| formula | symmetry | method | remark | result |
|---|---|---|---|---|
| L12 Pd3Au | - | r2SCAN | - | energy of formation -0.06 eV per atom |
| Sr2Si5N8 | Cc | an estimate of Ce³⁺'s light (PBEsol ΔSCF and a learned potential's force constants) | - | estimated Stokes shift of Ce³⁺ 0.34 eV; estimated width of each of Ce³⁺'s two emission bands at 300 K 238 meV |
| LiZn8Al21Te40 | P-4 | HSE06 | - | net moment 0.00 μB per atom |
| CuZn2GaTe4 | I-4 | HSE06 with spin-orbit coupling | - | excess of the least direct gap over the band gap by HSE06 with spin-orbit coupling 0.00 eV; narrowing of HSE06's band gap by spin-orbit coupling 0.27 eV |
| ScHf2ZrC2N2 | Pmma | r2SCAN | - | energy of formation -1.61 eV per atom |
| VS | P63/mmc | r2SCAN | - | largest atomic moment 2.22 μB; magnetisation 0.00 T; lead of parallel spins over the best other order -353 meV per magnetic atom |
| Gd16MnSi7O40 | P1 | r2SCAN | the magnetic order is undecided | magnetisation 0.43 T |
| TaSe5 | Cmcm | r2SCAN+rVV10 | - | energy of formation -0.43 eV per atom |